Crystal & Symmetry & Method & Computed band gap [eV] & experiment \\
\hline
orthorhombic Zr$_{4}$TiZn & Cmmm & r²SCAN & 0.00 & - \\
tetragonal Pd$_{5}$GaP & P4/mmm & HSE06 & 0.00 & - \\
orthorhombic Fe$_{4}$O$_{3}$F$_{5}$ & Imm2 & HSE06 & 1.56 & - \\
tetragonal Mg$_{14}$ZnNiO$_{16}$ & P4/mmm & HSE06 & 5.65 & - \\
BaPd2H4 & I41/a & HSE06 & 0.00 & - \\
hexagonal GdYH$_{2}$I$_{4}$ & P$\bar{6}$m2 & HSE06 & 3.66 & - \\
tetragonal Ga$_{2}$SiSe & I$\bar{4}$2d & HSE06 & 1.75 & - \\
tetragonal TaCrIr$_{2}$ & P4/mmm & r²SCAN & 0.00 & - \\
tetragonal KCeSe$_{4}$ & P4/nbm & HSE06 & 1.56 & band gap 1.54 eV (UV-vis reflectance) \\
orthorhombic Ag$_{2}$HgSiTe$_{2}$Se$_{2}$ & Fmm2 & GW (G0W0 from HSE06) & 0.91 & - \\
tetragonal RbPbIBr$_{2}$ & P4/mbm & HSE06 & 2.14 & - \\
tetragonal FrPb$_{2}$Cl$_{5}$ & I4/mcm & HSE06 & 4.82 & - \\
rhombohedral MnTi$_{4}$Te$_{8}$ & R$\bar{3}$m & HSE06 & 0.00 & - \\
orthorhombic Li$_{3}$CrH$_{2}$O$_{2}$ & Cmmm & HSE06 & 4.23 & - \\
K2NaSnF8 & P2/m & HSE06 & 4.39 & - \\
triclinic C$_{18}$H$_{28}$N$_{4}$O$_{2}$S$_{2}$Si & P$\bar{1}$ & HSE06 & 3.94 & - \\
trigonal BiInSnBr$_{6}$ & P$\bar{3}$1c & HSE06 & 2.05 & - \\
monoclinic TaW$_{3}$ & P2/m & r²SCAN & 0.00 & - \\
hexagonal LaPd$_{2}$Al & P6$_{3}$/mmc & r²SCAN & 0.00 & - \\
KNaTiO3 & C2/c & GW (G0W0 from r2SCAN) & 6.43 & - \\
trigonal HgP$_{2}$ & P$\bar{3}$m1 & GW (G0W0 from HSE06) & 0.52 & - \\
orthorhombic Li$_{3}$CrF$_{6}$ & Pna2$_{1}$ & HSE06 & 6.05 & - \\
rhombohedral UBrClF & R3m & r2SCAN+rVV10 & 1.41 & - \\
monoclinic Tl$_{3}$NpSn$_{2}$S$_{6}$ & C2/m & r2SCAN+rVV10 & 0.00 & - \\
triclinic C$_{13}$H$_{4}$O$_{2}$S$_{5}$ & P$\bar{1}$ & HSE06 & 1.41 & - \\
C10H9F2N3O & P-1 & HSE06 & 4.61 & - \\
monoclinic Sc$_{5}$Ir$_{3}$ & C2/m & r²SCAN & 0.00 & - \\
triclinic C$_{16}$H$_{18}$ClN$_{3}$O & P$\bar{1}$ & HSE06 & 3.25 & - \\
rhombohedral Y$_{8}$GeSi$_{3}$Se$_{4}$ & R$\bar{3}$m & HSE06 & 0.00 & - \\
triclinic K$_{4}$PdP$_{2}$S$_{8}$ & P$\bar{1}$ & HSE06 & 2.82 & - \\
orthorhombic BaSCl & Immm & r2SCAN+rVV10 & 2.58 & - \\
monoclinic C$_{4}$H$_{4}$O$_{2}$ & P2$_{1}$ & r2SCAN+rVV10 & 3.87 & - \\